Computed values

NbNi2Be3 intermetallic (space group P6/mmm)
functional: r²SCAN
density: 6.16 g/cm³
energy above competing phases: 196 meV/atom
cohesive energy: 4.74 eV/atom
states at Fermi level: 0.48 per eV per atom

Ca3Rh2Be2Si4 (space group Immm)
functional: r²SCAN
density: 3.90 g/cm³
cohesive energy: 4.49 eV/atom
states at Fermi level: 0.21 per eV per atom

magnesium nickel aluminum oxide Mg2Ni3AlO8 (space group R3m)
functional: r²SCAN
density: 4.66 g/cm³
cohesive energy: 5.11 eV/atom

manganese iron carbide MnFeC (space group P2/m), double counting: fixed, kelvin: 600
functional: PBEsol+DMFT at 600 K with a fixed double counting
magnetic ions' share of the states at the poorer edge of the gap by DMFT, taken as 0 if there is no gap or a wide band sets it: 0.0 %

U2O3Cl4 (space group C2/m)
functional: r²SCAN+rVV10
shear modulus: 24 GPa
Young's modulus: 61 GPa

Ag2GeTe3 (space group Cc)
functional: r²SCAN
energy of formation: -0.09 eV/atom

cesium radium bromide CsRa2Br5 (space group I4/mcm)
functional: PBE0
band gap by PBE0: 6.12 eV

CaO2 (space group I4/mmm)
functional: HSE
theoretical least direct gap: 5.05 eV

LiPdGa2 intermetallic (space group Fm-3m)
functional: r²SCAN
net moment: 0.00 μB/atom

Cs2TeO4 (space group Pnma)
functional: HSEsol
energy of formation: -1.43 eV/atom

rubidium silver copper chloride Rb2AgCuCl6 (space group Fm-3m)
functional: r²SCAN+rVV10
energy of formation: -1.41 eV/atom

LuRh2In intermetallic (space group Fm-3m)
functional: r²SCAN
net moment: 0.00 μB/atom

LuThPt (space group Cmcm)
functional: r²SCAN
energy of formation: -0.84 eV/atom

thallium mercury fluoride TlHgF2 (space group I4/mmm)
functional: r²SCAN+rVV10
volume: 18.9 Å³/atom

europium chromium oxide EuCr2O4 (space group P21/m)
functional: r²SCAN+U
net moment: 0.00 μB/atom

cobalt fluoride CoF3 (space group Pnma)
functional: r²SCAN+U
density: 3.91 g/cm³
measured: CoF3 (R-3c): density 3.89 g/cm³ (293 K)

Co4Fe5Ge3O16 (space group Cm)
functional: r²SCAN+U
density: 5.54 g/cm³

magnesium manganese aluminum hydride MgMnAlH6 (space group F-43m)
functional: r²SCAN
net moment: 0.00 μB/atom

HgRhF6 (space group R-3)
functional: r²SCAN
theoretical least direct gap: 0.37 eV

AgSeS2 (space group C2)
functional: GGA-PBE
net moment: 0.00 μB/atom

lithium zirconium vanadium oxide Li2ZrV2O5 (space group P-1)
functional: r²SCAN
theoretical least direct gap: 0.66 eV

uranium nickel boride U2Ni3B (space group P63/mmc)
functional: r²SCAN
volume: 13.3 Å³/atom

lithium scandium niobium carbide Li3Sc2Nb2C3 (space group P-3m1)
functional: r²SCAN
shear modulus: 31.3 GPa
Young's modulus: 78.6 GPa

thallium thorium chloride Tl2ThCl6 (space group P21/c)
functional: r²SCAN+rVV10
theoretical band gap: 4.45 eV

KCrF3 (space group I4/mcm)
functional: r²SCAN+U
theoretical least direct gap: 1.98 eV

GeF2 (space group Fm-3m)
functional: GGA-PBE
volume: 14.2 Å³/atom
measured: GeF2 (P212121): volume 16.73 Å³/atom (diffraction)

cesium thallium antimonide Cs2TlSb3 (space group P63/mmc)
functional: GGA-PBEsol
energy of formation: -0.32 eV/atom

magnesium iron oxide MgFeO3 (space group R3)
functional: r²SCAN
volume: 9.6 Å³/atom

rubidium thallium aluminum fluoride RbTl2AlF6 (space group Immm)
functional: r²SCAN
energy of formation: -2.95 eV/atom

TiFe6Ga6 intermetallic (space group Immm)
functional: r²SCAN
volume: 13.7 Å³/atom

Cr2S3 (space group Fddd)
functional: r²SCAN
energy of formation: -1.02 eV/atom
measured: Cr2S3 (phase not stated): formation enthalpy -0.954 eV/atom (298 K)

manganese chromium chloride Mn2CrCl6 (space group C2/m)
functional: r²SCAN+U
volume: 24.1 Å³/atom